Calculated properties

| compound | symmetry | case | measured | functional | remark | result |
|---|---|---|---|---|---|---|
| HfBaH$_6$ | R-3m | at 1.5 GPa | - | PET-OMAD-S (machine-learned potential) | - | V/N 8.7 A^3/atom |
| RbK2MnO3 | C2/m | - | - | DFT-r2SCAN | - | net spin moment 0.00 Bohr magnetons per atom |
| paraelectric TaLiO$_3$ | - | +4.5% biaxial strain in the (0001) plane | - | PET-OMat-S+D3(BJ) (machine-learned potential) | - | strain energy E$_s$ 33.52 meV atom⁻¹; mean in-plane stress (negative in compression) 10.31 GPa |
| ScGaO$_3$ | R-3c | - | - | DFT-PBEsol | - | elastic tensor component C$_{13}$ 93.86 GPa; elastic tensor component C$_{33}$ 179.4 GPa; elastic tensor component C$_{44}$ 66.51 GPa; ν$_{VRH}$ 0.304; longitudinal sound speed in the polycrystalline material 7.296 km s⁻¹; transverse sound velocity v$_t$ of the polycrystalline aggregate 3.872 km s⁻¹ |
| BiTl$_3$F$_6$ | Fm-3m | at 1 GPa | - | DFT-PBE | - | m$_e$* 0.81 m₀ |
| B1 CsCl | - | - | CsCl (Pm-3m): band gap = 8.3 eV | HSE06@PBE | - | calculated smallest valence-to-conduction band gap at the same k-point 6.352 eV |
| AlGa$_3$In$_2$P$_6$ | Cm | at 9 GPa | - | DFT-r2SCAN | - | V/N 18.4 A^3/atom |
| PtCs$_2$C$_2$ | P-3m1 | -2.25% biaxial strain in the (10-10) plane, other dimensions held | - | DFT-PBE | - | calculated smallest valence-to-conduction band gap at the same k-point 1.085 eV |
| WS$_2$ | P4$_2$/mnm | - | WS2 (hexagonal, P63/mmc): formation enthalpy = -259.4 kJ/mol (298 K) | DFT-r2SCAN | doubtful: it includes the strain energy of another functional's geometry | heat of formation -0.47 eV atom⁻¹ |
| wurtzite LiF | - | - | LiF (Fm-3m): band gap = 13.6 eV (direct, at zone centre) | PBE0@PBE | - | calculated band gap 10.64 eV |
| Sr$_6$N$_2$BiAs | Fm-3m | - | - | PET-OMAD-S (machine-learned potential) | - | bulk modulus 42 GPa |
| Cs2HfTiBr6 | P-3m1 | - | - | DFT-PBEsol | - | unit-cell parameter a 7.830 Å; cell length c 5.774 Å; density 5.263 g/cm³; mean NN distance 2.883 Å |
| NiSi2 | Fm-3m | +3.6% uniaxial strain along [001], other dimensions held | - | GFN1-xTB (tight binding) | - | strain energy E$_s$ 4.666 meV atom⁻¹; uniaxial stress (tension positive) 2.692 GPa |
| RbAlO2 | Fd-3m | -0.8% biaxial strain in the (111) plane | unstrained RbAlO2 (Fd-3m): a = 7.91 Å (diffraction) | DFT-PBEsol | - | unit-cell parameter a 8.043 Å; density 3.688 g/cm³; mean NN distance 2.136 Å; shortest Al–neighbor distance in the first coordination shell 1.739 Å; d$_{max}$ from Al to its first coordination shell 1.749 Å; strain perpendicular to the (111) plane 0.408 % |
| K4HgCS | R3m | +1% biaxial strain in the (0001) plane | - | DFT-PBEsol | - | unit-cell parameter a 5.427 Å; cell length c 24.96 Å; density 3.139 g/cm³; mean NN distance 2.698 Å; shortest Hg–neighbor distance in the first coordination shell 1.994 Å; d$_{max}$ from Hg to its first coordination shell 1.994 Å |
| GaIn$_2$PAs$_2$ | Cm | - | - | DFT-PBEsol | - | V/N 25.3 A^3/atom |
| Al$_3$VO$_6$ | R3 | -1% biaxial strain in the (0001) plane | - | DFT-PBE | - | net spin moment 0.20 Bohr magnetons per atom |
| zinc-blende GaP | F-43m | -2% biaxial strain in the (110) plane | unstrained GaP (F-43m): highest zone-centre phonon = 366 cm⁻¹ (300 K, infrared reflectivity) | GFN1-xTB (tight binding) | without LO-TO splitting | highest Γ-point phonon frequency 325 cm^-1 |
| PtSnZr$_2$S$_8$ | - | sheet, on the lattice of Zr2SnPtSe8 | - | DFT (LDA) | - | calculated band gap 0.87 eV |
| In$_2$CdGeO$_6$ | P-6m2 | - | - | DFT-PBEsol | - | heat of formation -1.37 eV atom⁻¹ |
| Co$_6$MgSi$_6$ | P6/mmm | - | - | DFT-r2SCAN | - | DOS near E$_F$ (about ±0.4 eV) 0.387 states/eV per atom |
| ordered Ta$_{0.5}$Nb$_{0.5}$As$_{0.5}$P$_{0.5}$ | Imm2 | - | - | WC | - | DOS near E$_F$ (about ±0.2 eV) 0.148 states/eV per atom |
| ordered Si$_{0.5}$Ge$_{0.5}$ | I-4m2 | - | - | GFN1-xTB (tight binding) | - | lowest zone-centre optic mode frequency (negative when imaginary) 72.24 cm^-1 |
| Ge$_5$Sn$_7$ | Cm | - | - | GFN1-xTB (tight binding) | - | V/N 29.2 A^3/atom |
| ordered Hf$_{0.75}$Zr$_{0.25}$SiS | I4mm | +0.8% biaxial strain in the (100) plane | - | DFT-PBE | - | calculated band gap 0.00 eV |
| HfSSe | P2/m | +3% biaxial strain in the (100) plane | - | rev-vdW-DF2 | - | lowest zone-centre optic mode frequency (negative when imaginary) 43.25 cm^-1 |
| RhO$_2$ | - | sheet | - | rVV10 | - | DOS near E$_F$ (about ±0.2 eV) 0.964 states/eV per atom |
| ordered W$_{0.5}$Mo$_{0.5}$S$_2$ | Cm | -1.2% biaxial strain in the (100) plane | - | PBE+D3(BJ) | - | V/N 17.0 A^3/atom |
| V$_5$HfN$_6$ | P-6m2 | on the lattice of HfNb5N6 | - | DFT-PBEsol | - | DOS near E$_F$ (about ±0.4 eV) 0.547 states/eV per atom |
| MoW$_6$ | R-3 | +1.5% biaxial strain in the (0001) plane | - | MACE-MPA-0 (machine-learned potential) | - | V/N 16.2 A^3/atom |
| Co3Pd | P-6m2 | - | - | DFT-PBE | - | net spin moment 1.35 Bohr magnetons per atom |
| ordered In$_{0.5}$Ga$_{0.5}$P$_{0.5}$As$_{0.5}$ | R3m | +2.4% biaxial strain in the (0001) plane | - | DFT-r2SCAN | - | strain perpendicular to the (0001) plane -1.212 % |